First-principles data

PdLaSb2 [P4/nmm, #129], fixed LaAgSb2 cell by DFT (PBEsol) => average distance from each atom to its closest neighbor 2.941 Å, avg. NN distance at the Pd site (8 neighbors) 2.890 Å
Ga3N2As [P3m1, #156] by DFT (PBEsol) => unit cell dimension a 3.423 Å, cell length c 17.29 Å, ρ 5.908 g cm⁻³, average distance from each atom to its closest neighbor 2.052 Å
W3O5Se4 [Amm2, #38], at p = 2 GPa by rev-vdW-DF2 => calculated bandgap energy 0.00 eV
Ga3InN4 [Cm] by revPBE+D3(BJ) => calculated bandgap energy 0.91 eV [experiment: Ga3InN4 (alloy, P63mc): band gap = 2.55 eV (film, 105 nm, 295 K, optical transmission)]
Hf4Co4Si7 [I4/mmm, #139], (001) plane strained biaxially by +3% by r2SCAN meta-GGA => electronic DOS in a window of about ±0.4 eV centered on the Fermi energy 0.405 states/eV per atom, strain energy Es 33.35 meV atom⁻¹, mean in-plane stress (negative in compression) 12.54 GPa
zinc metasilicate [Imm2, #44] by DFT (PBEsol) => V/N 8.8 A^3/atom [experiment: ZnSiO3 (C2/c): volume = 11.05 Å³/atom (diffraction)]
Pb2SiGe3 [P3m1, #156] by revPBE => calculated bandgap energy 0.00 eV
2H-SiC [P63mc], started as wurtzite by DFT (PBE) => enthalpy of formation -0.27 eV per atom [experiment: SiC (cubic, beta, F-43m): formation enthalpy = -65.3 kJ/mol (298.15 K)]
SrPdGa3 [Cmcm], +1% uniaxial strain along [100] by r2SCAN meta-GGA => V/N 20.2 A^3/atom
V2Nb2Ta2C5N [Pm, #6], (001) plane strained biaxially by +2% by DFT-LDA => electronic DOS in a window of about ±0.4 eV centered on the Fermi energy 0.445 states/eV per atom
RuV6Ge [Pm-3, #200] by MACE-MPA-0 (machine-learned potential) => modulus of rigidity (Hill average) 85.39 GPa, isotropic Young's modulus in the Voigt–Reuss–Hill (VRH) scheme 223.5 GPa, elastic constant C11 317.1 GPa, elastic constant C12 133.1 GPa, elastic constant C44 81.24 GPa, Poisson's ratio (Hill) 0.308
tetragonal barium titanate [P4mm, #99], uniaxial strain ε = -1% along [001] by MACE-MPA-0 (machine-learned potential) (remark: without LO-TO splitting) => highest Γ-point phonon frequency 539 cm-1 [experiment: unstrained BaTiO3 (P4mm): highest zone-centre phonon = 519 cm⁻¹ (polycrystal, Raman)]
hexagonal-diamond Ge [P63/mmc] by rev-vdW-DF2 (remark: without LO-TO splitting) => highest Γ-point phonon frequency 270 cm-1 [experiment: highest zone-centre phonon = 299 cm⁻¹ (4-layer polytype, powder, Raman)]
GeF2 [Pnma], +1.5% biaxial strain in the (001) plane, other dimensions held by PBE+D3(BJ) => electron effective mass m* 1.06 mₑ
InGa2ScN4 [P-42m] by r2SCAN meta-GGA => calculated bandgap energy 2.21 eV
Li2AgSb [Fm-3m, #225] by r2SCAN meta-GGA => V/N 17.7 A^3/atom [experiment: Li2AgSb (F-43m): volume = 17.83 Å³/atom (diffraction)]
Sc2InN3 [P4/mmm], +4.5% uniaxial strain along [001], other dimensions held by r2SCAN meta-GGA => lowest q = 0 optical phonon frequency ν_opt (minus sign if imaginary) 90.48 cm-1
GaAl2B2As5 [Imm2], -3% uniaxial strain along [100] by MACE-MPA-0+D3(BJ) (machine-learned potential) => V/N 18.5 A^3/atom
Ga8Te2Se5S [P3m1, #156] by HSE06@PBE => calculated direct gap Eg,dir 1.020 eV
cubic germanium telluride [Fm-3m, #225] by DFT (PBEsol) => aggregate shear-wave velocity VS 2.665 km/s, Debye temperature ΘD from the average sound velocity 291.6 K [experiment: GeTe (R3m): transverse speed of sound = 1.8 km/s (polycrystal, resonant ultrasound spectroscopy); GeTe (trigonal, distorted NaCl, R3m): Debye temperature = 205 K (calorimetric, three-dimensional Debye fit, 50 K to room temperature)]
SnZrSr2O6 [I4/m, #87] by rev-vdW-DF2 (remark: doubtful) => directional harmonic mean hole mass ⟨1/mh*⟩⁻¹ 2.422 mₑ
GaInP2 [P3m1, #156] by PET-OMat-S (machine-learned potential) => V/N 23.6 A^3/atom
TiSi3C4 [P3m1, #156], at p = 3 GPa by GFN1-xTB (tight binding) => V/N 11.1 A^3/atom
MnFeNi6 [P4/mmm], +1% biaxial strain in the (001) plane, other dimensions held by DFT (PBEsol) => average distance from each atom to its closest neighbor 2.476 Å, minimum distance from Mn to its nearest neighbors 2.500 Å, largest Mn–ligand distance in the first coordination shell 2.509 Å
CoPtB2 [I-4m2, #119] by RPBE => V/N 9.6 A^3/atom
In3AlN4 [Pm], -1% uniaxial strain along [100] by PBE0@PBE => calculated bandgap energy 2.03 eV
SnSi2 [I4/mmm, #139] by DFT (PBE) (remark: doubtful: it includes the strain energy of another functional's geometry) => enthalpy of formation 0.39 eV per atom
MgHg4SeTe4 [R3m, #160] by PBEsol0 => calculated direct gap Eg,dir 0.580 eV
WRuO5 [Amm2, #38] by CHGNet 0.3.0 (machine-learned potential) => lowest q = 0 optical phonon frequency ν_opt (minus sign if imaginary) 69.83 cm-1
NbSSe, sheet by DFT (PBE) => lowest q = 0 optical phonon frequency ν_opt (minus sign if imaginary) 153.4 cm-1
cubic lead titanate by DFT (PBEsol) => V/N 12.0 A^3/atom [experiment: PbTiO3 (P4mm): volume = 12.66 Å³/atom (90 K, diffraction)]
TlPbI2Br [P4/mmm] by DFT (PBE) => calculated direct gap Eg,dir 1.406 eV